formula	symmetry	system	expt.	method	remark	result
tetragonal Ga3PtBa	I4mm, tetragonal	-	-	LDA	-	average DOS within approximately ±0.2 eV of the Fermi level 0.486 states/eV per atom
triclinic InNa3I2Cl4	P-1, triclinic	(001) plane strained biaxially by +3%, remaining dimensions unchanged	-	PBEsol	-	calculated lowest direct bandgap 2.006 eV
Sc2Hf2O7	C2/m	-	-	DSH	-	calculated lowest direct bandgap 7.549 eV
Sc2InAlN4	Pm	+1.5% biaxial strain in the (010) plane, other dimensions held	-	MN15	-	calculated band gap 4.33 eV
Sc3Rh2Zn	P4/mmm	-	-	LDA	-	average DOS within approximately ±0.2 eV of the Fermi level 0.499 states/eV per atom
tetragonal ScSi2NbO8	I-4m2, tetragonal	-	-	PBEsol	-	directionally averaged long-wavelength refractive index 2.169; double refraction (ne − no) 0.065
rhombohedral AlInZn3Se5S	R3, rhombohedral	-	-	PBEsol	-	compression modulus 46 GPa
rhombohedral LaGaO3	R-3c	+3.6% biaxial strain in the (0001) plane	unstrained LaGaO3 (R-3c): volume 11.91 Å³/atom (diffraction)	r2SCAN	-	average volume per atom 12.4 A^3/atom
monoclinic PbLi2Br4	C2/m, monoclinic	-	-	PBEsol	doubtful: two programs disagree under PBEsol	S-wave velocity of the polycrystalline material 0.978 km s⁻¹
Co2FeSi	Fm-3m	-1.2% uniaxial strain along [001]	-	LDA	-	average volume per atom 10.3 A^3/atom
CBrN	Pmmn	at 2 GPa	-	r²SCAN+D3(BJ)	-	lowest zone-center optical phonon frequency (negative if imaginary) 71.55 1/cm
In2PbGeI4Br2	Cm	-	-	LDA	-	direction-averaged hole mass mh (harmonic mean) 0.553 mₑ; mixing energy relative to InGeI2Br and InPbI2Br in the Cm structure 5.587 meV/atom
rhombohedral Ga5In2N7	R3m, rhombohedral	-	-	HSE06	-	average volume per atom 12.5 A^3/atom
monoclinic Al2Sc2InYN6	Cm, monoclinic	-	-	HSE06	-	average distance from Y to its 6 nearest neighbors 2.337 Å; average distance from In to its 6 nearest neighbors 2.297 Å
TiMo2	Cmmm	-	-	HSE06	without LO-TO splitting	top zone-centre optical mode 279 1/cm
MgLaScCd	F-43m	+1% uniaxial strain along [100]	-	HSE06	-	average volume per atom 27.0 A^3/atom
cubic GaPtTi6	Pm-3, cubic	-	-	r2SCAN	-	average volume per atom 16.0 A^3/atom
rhombohedral ordered Cs0.5K0.5Br	R-3m, rhombohedral	under 1 GPa	-	HSE06	-	lowest zone-center optical phonon frequency (negative if imaginary) 64.91 1/cm
LaCu2Ga	R-3m	-	-	TPSS	-	calculated band gap 0.00 eV
rhombohedral Rh3IrP4S4	R3, rhombohedral	-	-	HSE06	-	calculated band gap 2.39 eV
wolframite-type MoNiO4	-	-3% isotropic strain within the (001) plane	-	TASK	not the ground state	total magnetic moment per atom 0.33 μ_B/atom
trigonal PtMoTe4	P-3m1, trigonal	-	-	rVV10	-	average DOS within approximately ±0.2 eV of the Fermi level 0.604 states/eV per atom; spin polarization P close to the Fermi level 22.93 %; maximum local spin moment 0.184 μB
rhombohedral In4NiPd2	R-3m, rhombohedral	-	-	PBEsol	-	lowest zone-center optical phonon frequency (negative if imaginary) 74.09 1/cm
orthorhombic-I HfO2	-	-	HfO2 (phase not stated): smallest direct gap 5.9 eV	HSE06	-	calculated lowest direct bandgap 6.147 eV